Calculated properties

| crystal | space group | case | measured | method | result |
|---|---|---|---|---|---|
| In2PSb | P3m1 | Cd substituting for In (next to 3 P and 1 Sb), 1 in 18 | - | DFT (PBEsol) | cell length a 4.341 Å; c lattice constant 7.265 Å; average nearest-neighbor distance at the 4-coordinate dopant site 2.657 Å; relative change in mean atomic volume -0.598 % |
| BaNiS2 | P4/nmm | - | a = 4.44, c = 8.912 Å (300 K, synchrotron powder XRD), density = 4.94 g/cm³ (tetragonal, single crystal, directly measured density) | DFT (PBEsol) | cell length a 4.339 Å; c lattice constant 8.761 Å; calculated density 5.239 g/cm³; mean distance to the closest neighbouring atom 2.479 Å; minimum distance between any two atoms 2.261 Å |
| rhombohedral CdInAlO4 | R3m | point defect Ag_Cd, 1-in-4 replacement | - | DFT (PBE) | cell length a 3.339 Å; c lattice constant 27.54 Å; average nearest-neighbor distance at the 4-coordinate dopant site 2.203 Å; relative change in mean atomic volume -0.389 % |
| SiGe | P3m1 | As substituting for Ge, 1 in 18 | - | DFT (PBEsol) | cell length a 3.927 Å; c lattice constant 6.408 Å; average nearest-neighbor distance at the 4-coordinate dopant site 2.437 Å; relative change in mean atomic volume -0.096 % |
| orthorhombic TiNbSi4 | Amm2 | - | - | DFT (PBEsol) | cell length a 3.575 Å; b 3.524 Å; c lattice constant 13.60 Å; calculated density 4.909 g/cm³; mean distance to the closest neighbouring atom 2.502 Å; minimum distance between any two atoms 2.410 Å |
| monoclinic Sc2InAlN4 | Cm | - | - | DFT (PBE) | cell length a 10.49 Å; b 3.160 Å; c lattice constant 5.454 Å |
| trigonal Ti3CN2 | P-3m1 | - | - | r2SCAN meta-GGA | cell length a 3.020 Å; c lattice constant 7.397 Å |
| orthorhombic Na2SiO3 (sodium metasilicate) | Cmc21 | - | a = 10.43, b = 6.02, c = 4.81 Å (diffraction, on the paper's own axes) | DFT-LDA | cell length a 10.40 Å; b 5.996 Å; c lattice constant 4.734 Å |
| orthorhombic HfZrC | Pmn21 | - | - | r2SCAN meta-GGA | cell length a 3.383 Å; b 5.458 Å; c lattice constant 5.453 Å |
| monoclinic Si2GeN4 | P21/m | - | - | r2SCAN meta-GGA | cell length a 7.726 Å; b 2.961 Å; c lattice constant 7.762 Å |
| Ti2GaC MAX phase | P63/mmc | B substituting for C, 12.5% B | - | DFT (PBEsol) | cell length a 3.055 Å; c lattice constant 13.33 Å; average nearest-neighbor distance at the 6-coordinate dopant site 2.142 Å; relative change in mean atomic volume 0.878 % |
| trigonal InGa3S4 | P3m1 | point defect Al_Ga (site 2 of 3), 1-in-12 replacement | - | PBE+D3(BJ) | cell length a 3.651 Å; c lattice constant 15.72 Å; average nearest-neighbor distance at the 4-coordinate dopant site 2.353 Å; relative change in mean atomic volume -0.071 % |
| SiSSe | - | sheet | - | DFT-LDA | cell length a 3.346 Å; distance between the outermost atomic planes 2.740 Å |
| HfTiN2 | P-6m2 | - | - | DFT (PBE) | cell length a 3.058 Å; c lattice constant 5.280 Å |
| cubic magnesium germanide | - | - | a = 6.39 Å, density = 3.09 g/cm³ (298 K) | DFT (PBE) | cell length a 6.421 Å; calculated density 3.042 g/cm³; mean distance to the closest neighbouring atom 2.780 Å; minimum distance between any two atoms 2.780 Å |
| monoclinic TiSn2Se6 | C2/m | - | - | PBE+D3(BJ) | cell length a 19.83 Å; b 3.725 Å; c lattice constant 5.831 Å; calculated density 5.853 g/cm³; mean distance to the closest neighbouring atom 2.637 Å; lattice parameter β (conventional cell) 90.71 degrees |
| trigonal Ge3Si2C | P3m1 | - | - | DFT (PBEsol) | cell length a 3.716 Å; c lattice constant 9.149 Å |
| rhombohedral Pb5Sb | R32 | - | - | DFT (PBEsol) | cell length a 5.972 Å; c lattice constant 17.10 Å |
| orthorhombic RuCuGa4 | Pmmm | point defect Ir_Ru, 1-in-4 replacement | - | DFT-LDA | cell length a 3.116 Å; b 4.373 Å; c lattice constant 6.571 Å; average nearest-neighbor distance at the 8-coordinate dopant site 2.555 Å; relative change in mean atomic volume -0.029 % |
| orthorhombic GaAlAsSb | Pmm2 | point defect Sn_Ga, 1-in-8 replacement | - | r2SCAN meta-GGA | cell length a 4.181 Å; b 4.265 Å; c lattice constant 5.935 Å; average nearest-neighbor distance at the 4-coordinate dopant site 2.748 Å; relative change in mean atomic volume 2.021 % |
| TiMoS4 | P-6m2 | Nb substituting for Mo, 1 in 4 | - | PBE+D3(BJ) | cell length a 3.248 Å; c lattice constant 11.74 Å; average nearest-neighbor distance at the 6-coordinate dopant site 2.449 Å; relative change in mean atomic volume 0.718 % |
| trigonal Ge5Si3 | P3m1 | point defect Ga_Si (site 1 of 3), Ga doping level: 16.7% | - | DFT (PBEsol) | cell length a 3.938 Å; c lattice constant 13.11 Å; average nearest-neighbor distance at the 4-coordinate dopant site 2.469 Å; relative change in mean atomic volume 1.039 % |
| monoclinic Mg5Se2Te3 | C2/m | - | - | r2SCAN meta-GGA | cell length a 12.84 Å; b 5.778 Å; c lattice constant 9.099 Å |
| alpha-quartz silica | - | point defect Ga_Si, Ga doping level: 11.1% | - | DFT (PBEsol) | cell length a 5.052 Å; c lattice constant 5.480 Å; average nearest-neighbor distance at the 4-coordinate dopant site 1.812 Å; relative change in mean atomic volume 3.198 % |
| Mo4Se3S5 | Cm | Sc substituting for Mo (site 2 of 4), 12.5% Sc | - | PBE+D3(BJ) | cell length a 25.04 Å; b 3.242 Å; c lattice constant 5.611 Å; average nearest-neighbor distance at the 6-coordinate dopant site 2.528 Å; relative change in mean atomic volume 1.941 % |
| vanadium aluminum carbide MAX phase | - | - | a = 2.918 Å (powder, X-ray diffraction) | r2SCAN meta-GGA | cell length a 2.885 Å; c lattice constant 13.12 Å |
| indium antimonide-I | - | - | a = 6.48 Å (cubic) | r2SCAN meta-GGA | cell length a 6.558 Å |
| rhombohedral RuPdSi4 | R-3m | point defect As_Si (10-fold site), 1-in-16 replacement | - | DFT (PBE) | cell length a 4.066 Å; c lattice constant 19.95 Å; average nearest-neighbor distance at the 10-coordinate dopant site 2.743 Å; relative change in mean atomic volume 1.122 % |
| monoclinic HfTiS2Se2 | Pm | - | - | r2SCAN+D3(BJ) | cell length a 5.948 Å; b 3.584 Å; c lattice constant 6.204 Å |
| HfZr3O8 | P-42m | - | - | DFT (PBEsol) | cell length a 5.061 Å; c lattice constant 5.165 Å |
| Cs5AgSe3 | P31m | - | - | DFT (PBE) | cell length a 9.633 Å; c lattice constant 5.351 Å |
| trigonal ZrWSe2Te2 | P3m1 | - | - | rev-vdW-DF2 | cell length a 3.565 Å; c lattice constant 13.64 Å |